DFT results

At the SevenNet-l3i5 (machine-learned potential) level, Li2TaNbO6 [P4/m] shows a mean atomic volume of 11.8 Å³ per atom.
According to DFT-PBE, ZnMgSSe [R3m, rhombohedral] has a mean atomic volume of 23.4 Å³ per atom.
According to PET-OMat-S (machine-learned potential), zinc-blende ZnO (biaxial ε_∥ = -0.5%, (111) plane) has a mean atomic volume of 12.3 Å³ per atom. Measurements on unstrained ZnO (P63mc) find a volume of 11.80 Å³/atom (diffraction).
According to SevenNet-l3i5 (machine-learned potential), Mn3Pt [Pm-3m, cubic] has a mean atomic volume of 12.4 Å³ per atom. When Mn3Pt (Pm-3m) is measured, the volume is 14.08 Å³/atom (diffraction).
According to MACE-MPA-0 (machine-learned potential), Sn8AuPd [C222, orthorhombic] has a mean atomic volume of 25.4 Å³ per atom.
At the SevenNet-l3i5 (machine-learned potential) level, V4CP2 [P-62m, hexagonal] shows a mean atomic volume of 11.9 Å³ per atom.
At the DFT-PBE level, ordered Hf0.6Ti0.4N [R-3m, rhombohedral] shows a mean atomic volume of 10.9 Å³ per atom.
At the DFT-PBE level, Sn3Al2V [C222_1, orthorhombic] shows a mean atomic volume of 22.0 Å³ per atom.
At the PBE+rVV10L level, CuAgO2 [C2/m, monoclinic] (biaxial ε_∥ = -3%, (001) plane) shows a mean atomic volume of 12.0 Å³ per atom. Measurements on unstrained CuAgO2 (R-3m) find a volume of 12.39 Å³/atom (diffraction).
At the DFT (LDA) level, CoSc3C4 [Immm, orthorhombic] shows a mean atomic volume of 10.5 Å³ per atom. In experiments on CoSc3C4 (Immm), the volume is 11.11 Å³/atom (293 K, diffraction).
At the DFT-r2SCAN level, PbZn2SeTe2 [Imm2] shows a mean atomic volume of 31.8 Å³ per atom.
At the optB88-vdW level, ZnSbBiS [P4/nmm, tetragonal] (external pressure of 3 GPa) shows a mean atomic volume of 23.7 Å³ per atom.
According to DFT-PBEsol, VNb4TiN6 [Pmm2, orthorhombic] (external pressure of 12 GPa) has a mean atomic volume of 9.7 Å³ per atom.
At the GFN1-xTB (tight binding) level, SnSi7 [P3m1] (-1% biaxial strain in the (0001) plane) shows a mean atomic volume of 22.7 Å³ per atom.
At the revPBE level, ordered Ge0.125Si0.875 [P-4m2, tetragonal] shows a mean atomic volume of 21.1 Å³ per atom.
According to DFT-PBE, ordered Sn0.25Si0.75O2 [Cmmm, orthorhombic] has a mean atomic volume of 9.1 Å³ per atom.
At the DFT (LDA) level, ordered SnS1.5Se0.5 [Cm, monoclinic] (33% unlike-species pairs, Cm ordering) shows a mean atomic volume of 22.4 Å³ per atom.
According to DFT-PBEsol, NiTi2HfSi4 [Pm, monoclinic] (external pressure of 5 GPa) has a mean atomic volume of 14.2 Å³ per atom.
According to rigid-ion Morse (force field), titanium orthosilicate (TiSiO4) [R-3m, rhombohedral] (external pressure of 8 GPa) has a mean atomic volume of 18.7 Å³ per atom.
According to DFT-PBEsol, Si3Sn [P3m1] (at 1.5 GPa) has a mean atomic volume of 22.8 Å³ per atom.
According to PET-OMat-S (machine-learned potential), NiPtTe2 [P-3m1, trigonal] (-1.5% axial strain in the [1-100] direction) has a mean atomic volume of 20.3 Å³ per atom.
At the DFT-r2SCAN level, GeSi3 [R-3m] shows a mean atomic volume of 22.1 Å³ per atom.
According to DFT-PBEsol, GePb3 [P-4m2, tetragonal] (external pressure of 3 GPa) has a mean atomic volume of 33.5 Å³ per atom.
According to DFT-PBEsol, TiSi2O6 [C222, orthorhombic] has a mean atomic volume of 15.8 Å³ per atom.
At the PET-OMAD-S (machine-learned potential) level, Ca2CuO2Cl2 [I4/mmm] (-1% biaxial strain in the (001) plane) shows a mean atomic volume of 15.6 Å³ per atom. Experimentally, unstrained Ca2CuO2Cl2 (I4/mmm) has a volume of 15.99 Å³/atom (diffraction).
According to DFT (LDA), Ag6InSn [Pmm2] (+1.5% biaxial strain in the (100) plane) has a mean atomic volume of 18.3 Å³ per atom.
According to DFT-PBEsol, PtNiSi [P63/mmc] (at 10 GPa) has a mean atomic volume of 11.9 Å³ per atom.
At the Stillinger-Weber (force field) level, cadmium sulfide (CdS) [P6_3mc, hexagonal] shows a mean atomic volume of 24.8 Å³ per atom. In experiments on CdS (F-43m), the volume is 24.81 Å³/atom (diffraction).
According to DFT-r2SCAN, ZnHgSTe [R3m, rhombohedral] has a mean atomic volume of 27.2 Å³ per atom.
At the DFT-PBEsol level, BiRu3Hf3AsP [P-6, hexagonal] (external pressure of 5 GPa) shows a mean atomic volume of 16.2 Å³ per atom.
At the DFT-PBE level, Mn2NF [R-3m] (remark: not the ground state) shows a mean atomic volume of 10.7 Å³ per atom.
At the DFT (LDA) level, Ca6SiGeN2 [Fm-3m, cubic] shows a mean atomic volume of 20.7 Å³ per atom.